The (001) surface of rock-salt PbTe in Fm-3m (6.4 Å film) was studied in TPSS (remark: doubtful: the k-points may have missed a band edge, or a crossing of bands), where its ionization potential (IP) equals 4.41 eV. Measurements on PbTe (Fm-3m) find an ionisation energy of 5 eV (sum of gap and electron affinity).

The (11-20) surface of LiGaSe2 in R3m (4.1 Å film) was studied in GGA-PBEsol (remark: doubtful: it includes the strain energy of another functional's geometry), where its γ_surf equals 0.23 J/m^2.

Neutral O_i in NbCo3Li2O8 in R-3m (28-atom cell, from the pure elements) was studied in GGA-PBE (remark: doubtful: it includes the strain energy of another functional's geometry), where its defect formation energy equals 1.72 eV.

Within PET-MAD-S 1.6 (machine-learned potential), Ta_Hf (next to 4 Al, 6 Hf and 2 Zr) in AlZrHf2 in Pmm2 (1 in 16) is found to have a substitutional energy of 0.43 eV.

A (0001) film of Pt2Ga3 (about 10 Å thick, with Al for the outermost Ga) was studied in GGA-PBE, where its WF equals 4.03 eV.

Within MACE-MPA-0 (machine-learned potential), FeCo in R-3m is found to have a V/N of 11.6 Å³ per atom. Experiment gives FeCo (Pm-3m) a volume of 11.66 Å³/atom (diffraction).

Within GGA-PBEsol, Te_As in CuMgAs in P4/nmm (1 in 8) is found to have a lattice constant a of 3.995 Å, a unit-cell parameter c of 6.334 Å, a mean distance between the dopant and its 9 nearest neighbours of 2.861 Å and a change in average atomic volume of 3.571 %.

Within GGA-PBEsol, In2TeS in Pmn21 (remark: doubtful: it includes the strain energy of another functional's geometry) is found to have a ΔHf of -0.34 eV/atom.

Within GGA-PBE, the GaIn4As5(1 0 0) surface in Imm2 (4.3 Å film) is found to have a mean NN distance of 2.553 Å, a separation of the film's two opposite outermost atomic planes of 2.846 Å and a minimum nearest-neighbour distance of 2.430 Å.

Au_Ni in NiCo3Si4 in R3 (1 in 4) was studied in MACE-MPA-0 (machine-learned potential), where its substitutional energy equals 2.81 eV.

A two-dimensional crystal of InYSSe2 in R3m (2 layers) was studied in HSE06@PBE (remark: doubtful), where its electron affinity equals 5.89 eV.

Within GGA-PBE, neutral V_Ge in PbGe in F-43m (32-atom cell, Ge-rich) is found to have a defect formation energy of 0.73 eV.